Calculated properties

Within LDA, Al2NP [P3m1] (ε_biax = -2% in the (0001) plane) is found to have a computed band gap of 0.00 eV.

Within rev-vdW-DF2, AsGa4 [P-43m] is found to have a density of states within about 0.2 eV of the Fermi level of 0.383 states/eV per atom.

Within vdW-DF-cx, zinc silicon nitride [P3m1] is found to have an elastic Debye temperature of 664.5 K.

Within PET-OMat-S+D3(BJ) (machine-learned potential), Al3N5Y2 [R-3m] is found to have a volume of 10.6 Å³ per atom.

chromium(II,III) fluoride [C2/c] (ferromagnetic) was studied in r2SCAN, where its largest spin moment on one atom equals 3.654 μB. Experimentally, Cr2F5 (C2/c) has an ordered moment of 2.66 μB (for Cr, 2 K, neutron powder diffraction).

Within rSCAN, MoReS9W [P3m1] is found to have a formation energy of 0.00 eV per atom.

Within r2SCAN, Ba3O9SnTi2 [Cmm2] (uniaxial strain ε = +2.4% along [010]) is found to have a lattice constant a of 5.679 Å, a lattice constant b of 17.50 Å, a lattice constant c of 4.083 Å, a density of 6.304 g/cm³, a mean distance to the nearest neighbour of 2.128 Å and a shortest distance from O to its first shell of neighbours of 1.838 Å.

Within bond-order (force field), wurtzite gallium(III) arsenide [P63mc] ([0001] axis strained by +1.5%, remaining dimensions unchanged) is found to have a lowest optical phonon at the zone centre (negative if imaginary) of 93.67 cm⁻¹.